Formula  Symmetry  Case  Theory  Cell volume per atom [Å^3/atom]  measured
Sr2HfTiO6  P4/mmm  +1% uniaxial strain along [100]  SevenNet-0 (machine-learned potential)  13  -
Ag3 Au3 Sn2  R3m, rhombohedral  -  GGA-PBEsol  19  -
wurtzite InP  P6_3mc, hexagonal  -  GGA-PBE  26  InP (F-43m): volume 25.41 Å³/atom (diffraction)
ordered Ge0.9Si0.1  R3m, rhombohedral  -  GFN1-xTB (tight binding)  24  -